Computed values

According to DFT (PBEsol), iron platinum (No. 38) has a volume of 13 Å³/atom. As measured, FePt (P4/mmm) has a volume of 13.70 Å³/atom (diffraction).
According to HSE06 hybrid DFT, Rh2FeTa (No. 123) (remark: doubtful) has a volume of 14 Å³/atom.